Calculated properties

At the r2SCAN+SOC level, B2 ZnMn [Pm-3m] (same cell size and shape as TaMn) shows a calculated E_g of 0.00 eV. At the hybrid DFT (HSE06) level, CdCN2 [R-3m] shows a calculated E_g of 3.65 eV. At the hybrid DFT (HSE06) level, K2Na2SiO4 [C2/m] shows a calculated E_g of 1.95 eV. At the PBEsol+DMFT level, NiGaP [F-43m] (on the lattice of NiAlP) shows a calculated E_g of 0.00 eV. According to HSEsol, Ba2Ag6SnPb [Amm2] has a calculated E_g of 0.00 eV. According to hybrid DFT (HSE06), In4Al4SbAs7 [R3m] has a calculated E_g of 0.26 eV. At the DFT (r2SCAN) level, RuGa2 [Fddd] (+2% (100) biaxial strain) (remark: doubtful: the gap is so narrow that the bands may be crossed or inverted) shows a calculated E_g of 0.07 eV. In the lab, unstrained RuGa2 (Fddd) shows an optical gap of 0.85 eV (298 K). According to N12, Ba2Al3Ag [R-3m] has a calculated E_g of 0.00 eV. At the hybrid DFT (HSE06) level, calcite-type SrCO3 [R-3c] shows a calculated E_g of 6.51 eV. At the hybrid DFT (HSE06) level, HfZrS2Te2 [P-3m1] (+1% (0001) biaxial strain) shows a calculated E_g of 0.00 eV. According to DFT (PBEsol), Ca2SSe [R-3m] (under uniaxial strain of +1.5% in the [0001] direction) has a calculated E_g of 1.88 eV. At the DFT (PBEsol) level, Ir2CdGa [Cmmm] shows a calculated E_g of 0.00 eV. According to DFT (PBEsol), Hf2Ru6B [Fm-3m] has a calculated E_g of 0.00 eV. At the HISS level, chalcopyrite AgInTe2 (pressurized to 0.5 GPa) shows a calculated E_g of 1.41 eV. In the lab, AgInTe2 (chalcopyrite, I-42d) at ambient pressure shows a band gap of 0.96 eV. At the HSE06+D3 level, AuS [C2/m] shows a calculated E_g of 1.26 eV. According to DFT (LDA), CaSiP2 [I-42d] has a calculated E_g of 1.19 eV. According to hybrid DFT (HSE06), TaNbV2O10 [Amm2] has a calculated E_g of 3.01 eV. At the HSE12s+SOC level, RbTlSe [R3m] shows a calculated E_g of 1.71 eV. According to DFT (r2SCAN), wurtzite CdSe (+0.5% (10-10) biaxial strain) has a calculated E_g of 1.06 eV. Measurements on unstrained CdSe (hexagonal, P63mc) find a band gap of 1.74 eV. At the DFT (PBEsol) level, VMoSi2C4 [P3m1] (pressurized to 4 GPa) shows a calculated E_g of 0.00 eV. According to revTPSS, BaGe2Te3 [P-3m1] has a calculated E_g of 1.12 eV. At the hybrid DFT (HSE06) level, Al2BP3 [P3m1] shows a calculated E_g of 1.76 eV. At the hybrid DFT (HSE06) level, Pb6HgS6Se [R3m] shows a calculated E_g of 1.43 eV. At the hybrid DFT (HSE06) level, NbTiAl10 [P312] shows a calculated E_g of 0.00 eV. At the RS-DDH level, Ag2PbBr4 [C2/m] (-0.75% (010) biaxial strain) shows a calculated E_g of 4.06 eV. At the HISS level, La2Y2Ge2O [I4/mmm] (same cell size and shape as La2Y2Sn2O) shows a calculated E_g of 0.00 eV. According to hybrid DFT (HSE06), Ge2Sn4SiC [Amm2] (under uniaxial strain of +1.6% in the [100] direction) has a calculated E_g of 0.00 eV. At the hybrid DFT (HSE06) level, Li4SrP2 [R-3m] shows a calculated E_g of 1.64 eV. According to r2SCAN+rVV10, Hf2TiS6 [C2/m] has a calculated E_g of 0.70 eV. According to hybrid DFT (HSE06), rutile-type CaBr2 [P4_2/mnm] has a calculated E_g of 5.71 eV. At the LC-ωPBE+SOC level, chalcopyrite CuGaSe2 shows a calculated E_g of 5.73 eV. In experiments on it, the band gap is 1.7 eV (experimental value quoted from Samanta). At the hybrid DFT (HSE06) level, Ge2C3 [R3m] shows a calculated E_g of 0.62 eV.